DFT results

Compound; Symmetry; System; experiment; Method; Result
ordered Ti1.5Zr1.5Au; R32; -; -; DFT (PBEsol); "D(E) averaged from about 0.2 eV below to about 0.2 eV above E_F 0.991 states/eV per atom; VRH shear modulus G 66.88 GPa; Young's modulus (Voigt–Reuss–Hill average) 172.8 GPa; stiffness matrix element C11 225.1 GPa; stiffness matrix element C12 93.88 GPa; stiffness matrix element C13 99.22 GPa"
intermetallic Zr2CuAl2; P4/mbm; on the lattice of Zr2AuAl2; -; AM05; D(E) averaged from about 0.2 eV below to about 0.2 eV above E_F 0.490 states/eV per atom
L10 NiFe; P4/mmm; +1% biaxial strain in the (110) plane; unstrained NiFe (alloy, Fm-3m): ordered moment = 2.6 μB (for Fe, neutron diffuse scattering); vdW-DF2; "D(E) averaged from about 0.2 eV below to about 0.2 eV above E_F 0.703 states/eV per atom; average band velocity magnitude at E_F 4.183 10⁵ m/s; DOS spin polarization near E_F -49.37 %; maximum atom-resolved spin moment 2.656 μ_B; total energy per atom referenced to zero strain 1.181 meV/atom; average in-plane stress (tensile positive) 1.553 GPa"
CoN; F-43m; -; -; SCAN; "D(E) averaged from about 0.2 eV below to about 0.2 eV above E_F 0.725 states/eV per atom; average band velocity magnitude at E_F 4.945 10⁵ m/s"